First-principles data

La₃Ga₅MnO₁₄ [No. 150] by PBE+U -> magnetization M 0.13 μB per atom
PbCr₄O₉ [No. 13] by PBE+U -> magnetization M 0.71 μB per atom
Sb₂FeGaO₆ [No. 146], -3% biaxial strain in the (0001) plane by WC -> magnetization M 0.50 μB per atom
Mn₂Rh₂SbPb₃ [No. 6] by vdW-DF2 -> magnetization M 0.00 μB per atom
Ba₂SbVO₆ [No. 6] by DFT (PBEsol) (remark: doubtful: the k-mesh, or the interpolation on it, may be too coarse) -> magnetization M 0.07 μB per atom
MnCo₄Ni₃ [No. 115], +0.8% biaxial strain in the (100) plane by DFT (PBEsol) -> magnetization M 1.36 μB per atom
Fe2SbCl, sheet by DFT (PBE) -> magnetization M 1.26 μB per atom
Co₃InGaO₆ [No. 8] by r2SCAN meta-GGA -> magnetization M 0.00 μB per atom
Ba₃CrMn₂O₉ [No. 160] by r2SCAN meta-GGA -> magnetization M 0.13 μB per atom
NaFeF3 [Cmcm] by PBE+U -> magnetization M 0.00 μB per atom
Fe₂Ni₂O [No. 65], +1.5% uniaxial strain along [001] by DFT (PBE) -> magnetization M 1.50 μB per atom
Pb₂FeNbO₆ [No. 123] by r2SCAN+rVV10 -> magnetization M 0.48 μB per atom
Ge₂Fe₂O₅ [No. 164] by DFT-LDA -> magnetization M 0.78 μB per atom
stannite Cu₂MnSnS₄ by vdW-DF-cx -> magnetization M 0.60 μB per atom; vs expt.: saturation moment per atom = 0.5875 μB (in a saturating field, 1.4 K, vibrating-sample magnetometry)
tetragonal MoO₂ by AM05 -> magnetization M 0.58 μB per atom
Ca₂V₂O₅ [No. 55], +2.4% uniaxial strain along [100], other dimensions held by DFT (PBE) (remark: not the ground state) -> magnetization M 0.42 μB per atom
MnCoNi6 [P4/mmm], -1.5% uniaxial strain along [001] by optB86b-vdW -> magnetization M 1.11 μB per atom
HfCoIrSi₂ [No. 67] by DFT (PBEsol) -> magnetization M 0.04 μB per atom
wolframite NiWO₄, +3% uniaxial strain along [100], other dimensions held by B3LYP (remark: not the ground state) -> magnetization M 0.33 μB per atom
TaCoCr [No. 156] by SCAN -> magnetization M 1.27 μB per atom
VSeTe [No. 164], on the lattice of MoSeTe by TPSS -> magnetization M 0.30 μB per atom
Co₄NiRuCu₂ [No. 10] by DFT (PBE) -> magnetization M 0.93 μB per atom
PdFe [Pm-3m] by MS2 (remark: not the ground state) -> magnetization M 1.74 μB per atom; vs expt.: PdFe (alloy, Fm-3m): saturation moment per atom = 1.685 μB (magnetic induction)
Mn₂NiAuSb₂ [No. 160] by LAK -> magnetization M 1.51 μB per atom